Simulation summary

Q: What does HSE06 give for trigonal Ca1 Cl9 Ge2 Rb3 (space group #164)?
A: The calculated electronic band gap is 3.26 eV.

Q: What does HSE06 give for monoclinic La8Ga2Ti2O19 (lanthanum gallium titanium oxide) (space group #6)?
A: The calculated electronic band gap is 3.96 eV.

Task: estimate the r²SCAN result for BaPd2Ge3 (space group Cmcm).
Answer: calculated electronic band gap 0.00 eV

Q: What does r²SCAN give for Sr2Cu5Zn4 (space group Fmmm)?
A: The calculated electronic band gap is 0.00 eV.

Task: estimate the HSE06 result for C17H14O2 (space group Cc).
Answer: calculated electronic band gap 2.69 eV

Task: estimate the HSE06 result for trigonal Cs1 K1 O3 Te1 (space group #164).
Answer: calculated electronic band gap 4.68 eV

Q: What does HSE06 give for tetragonal F1 K2 Rb1 Se1 (space group #123)?
A: The calculated electronic band gap is 3.13 eV.

Task: estimate the HSE06 result for monoclinic K3CeF7 (potassium cerium fluoride) (space group #8).
Answer: calculated electronic band gap 5.17 eV

Task: estimate the r²SCAN result for hexagonal Mg5Ni9P7 (magnesium nickel phosphide) (space group #174).
Answer: calculated electronic band gap 0.00 eV

Q: What does HSE06 give for monoclinic Ag2 B2 O6 Zr1 (space group #12)?
A: The calculated electronic band gap is 2.96 eV.

Q: What does HSE06 give for trigonal MgGa2Ge2 (magnesium gallium germanide) (space group #164)?
A: The calculated electronic band gap is 0.00 eV.

Task: estimate the HSE06 result for tetragonal Ca1 N1 Rh1 Si1 (space group #129).
Answer: calculated electronic band gap 0.00 eV

Q: What does HSE06 give for monoclinic Tl2AlCr2Te6 (thallium aluminum chromium telluride) (space group #12)?
A: The calculated electronic band gap is 0.00 eV.

Task: estimate the HSE06 result for orthorhombic BaMgSi (barium magnesium silicide) (space group #62).
Answer: calculated electronic band gap 0.36 eV

Q: What does HSE06 give for monoclinic Cr1 O7 P2 Rb1 (space group #14)?
A: The calculated electronic band gap is 5.03 eV.

Task: estimate the HSE06 result for monoclinic BaTiO3 (barium titanium oxide) (space group #11).
Answer: calculated electronic band gap 5.27 eV
As measured, BaTiO3 (perovskite, P4mm) has a band gap of 3.3 eV (approximate).

Task: estimate the HSE06 result for B-V2O5.
Answer: calculated electronic band gap 2.64 eV
In the lab, V2O5 (orthorhombic layered (Pmmn)) shows an optical gap of 2.3 eV (single crystal, 300 K, transmission EELS).

Task: estimate the r2SCAN+rVV10 result for orthorhombic Ba2CuHfS5 (barium copper hafnium sulfide) (space group #36).
Answer: calculated electronic band gap 0.00 eV

Task: estimate the HSE06 result for rhombohedral Ca1 O6 Rb2 Se2 (space group #166).
Answer: calculated electronic band gap 5.88 eV

Task: estimate the HSE06 result for orthorhombic Br1 I3 Rb2 Sn1 (space group #71).
Answer: calculated electronic band gap 1.21 eV

Q: What does HSE06 give for monoclinic Ce6 Cl1 S5 (space group #12)?
A: The calculated electronic band gap is 0.00 eV.

Q: What does HSE06 give for triclinic CuV6O15 (copper vanadium oxide) (space group #1)?
A: The calculated electronic band gap is 0.51 eV.

Q: What does HSE06 give for rhombohedral NiCr7O12 (nickel chromium oxide) (space group #161)?
A: The calculated electronic band gap is 0.54 eV.

Q: What does HSE06 give for monoclinic B4 Ba2 O11 Sc2 (space group #15)?
A: The calculated electronic band gap is 5.32 eV.